Calculated properties

Crystal & Symmetry & Case & Theory & Remark & Volume per atom [Å3/atom] & expt. \\
\hline
AgZnGaS3 & Cm & - & DFT-HSE06 & - & 21.1 & - \\
Co3RuAg6Cu6 & Pm & +0.5% uniaxial strain along [100] & DFT-r2SCAN & doubtful & 13.9 & - \\
Ag4CuNiSn2 & Pm & -0.5% uniaxial strain along [100] & DFT-PBEsol & - & 16.5 & - \\
beta-magnesium molybdate & - & -0.75% biaxial strain in the (001) plane & DFT-PBEsol & - & 13.2 & unstrained MgMoO4 (C2/m): volume = 13.23 Å³/atom (293 K, diffraction) \\
tetragonal Li$_{2}$CdSiSe$_{4}$ & I-42m & - & rSCAN & - & 23.9 & - \\
tetragonal Ba$_{2}$CaCu$_{2}$Tl$_{2}$O$_{8}$ & I4/mmm & +2.4% uniaxial strain along [100] & PET-MAD-S 1.6 (machine-learned potential) & - & 14.9 & unstrained Ba2CaCu2Tl2O8 (I4/mmm): volume = 14.52 Å³/atom (diffraction) \\
Li2BaSiO4 & I-42m & -2% biaxial strain in the (100) plane & rigid-ion Morse (force field) & - & 12.1 & unstrained Li2BaSiO4 (P63cm): volume = 12.55 Å³/atom (298 K, diffraction) \\
Pd7Pb & Fm-3m & at 4 GPa & EAM (force field) & - & 15.9 & - \\
β-MoB & Cmcm & -0.8% uniaxial strain along [010] & DFT-r2SCAN & - & 10.3 & unstrained MoB (I41/amd): volume = 10.23 Å³/atom (diffraction) \\
monoclinic GeFBr & C2/m & - & r2SCAN+rVV10 & - & 23.7 & - \\
tetragonal NbMo$_{7}$ & P4/mmm & - & DFT-r2SCAN & - & 15.9 & - \\
orthorhombic elemental bromine (Br) & Immm & - & rVV10 & - & 29.9 & Br (Cmce): volume = 32.57 Å³/atom (123 K, diffraction) \\
orthorhombic Ir$_{2}$Sn & Pnma & - & N12 & - & 15.9 & - \\
tetragonal ZrNi$_{5}$As & P4/mmm & - & vdW-DF2 & - & 14.7 & - \\
cubic AsTe & Fm-3m & - & PET-OMAD-S (machine-learned potential) & - & 24.9 & - \\
cubic RuPt & Pm-3m & - & MS2 & - & 14.5 & - \\
tetragonal ordered PbSe$_{0.8}$Te$_{0.2}$ & I4/m & - & DFT-r2SCAN & - & 30.6 & - \\
Li2RaPbSe4 & I-42m & - & DFT-r2SCAN & - & 29.0 & - \\
rhombohedral Bi$_{3}$In$_{3}$ZrTe$_{8}$ & R-3m & - & DFT-r2SCAN & - & 34.9 & - \\
tetragonal YCr$_{2}$Si$_{2}$ & I4/mmm & +2% biaxial strain in the (001) plane & TM & - & 16.4 & - \\
tetragonal Sc$_{8}$Si & I4/mmm & - & MACE-MPA-0 (machine-learned potential) & - & 22.4 & - \\
orthorhombic Pb$_{3}$CdSe$_{4}$ & Amm2 & - & rev-vdW-DF2 & - & 27.6 & - \\
monoclinic Cu$_{2}$HgZrS$_{2}$Te$_{2}$ & C2 & - & DFT-HSE06 & - & 25.8 & - \\
rhombohedral ZnHfO$_{3}$ & R3c & - & DFT-r2SCAN & - & 11.5 & - \\
monoclinic C$_{18}$H$_{8}$N$_{4}$Te$_{2}$ & C2/m & at 1 GPa & r2SCAN+D3(BJ) & - & 10.3 & - \\
Hf3SSe3Te2 & Cm & -2.25% uniaxial strain along [010] & r2SCAN+rVV10 & - & 26.5 & - \\
tetragonal TiZr$_{2}$Cu & P4mm & - & LAK & - & 19.7 & - \\
monoclinic Pd$_{4}$PtSe & C2/m & - & DFT-r2SCAN & - & 15.4 & - \\
AgCu7 & P-6m2 & at 6 GPa & DFT-PBEsol & - & 12.7 & - \\
monoclinic C$_{10}$H$_{12}$N$_{2}$ & Cc & at 1 GPa & SCAN+rVV10 & doubtful: the cell isn't fully relaxed & 7.9 & C10H12N2 (Cc) at ambient pressure: volume = 8.86 Å³/atom (100 K, diffraction) \\
tetragonal BIT & - & - & PET-MAD-S 1.6 (machine-learned potential) & - & 12.5 & Bi4Ti3O12 (Fmmm): volume = 12.97 Å³/atom (diffraction) \\
CeBr3 & Cmcm & - & r2SCAN+D3(BJ) & - & 30.2 & - \\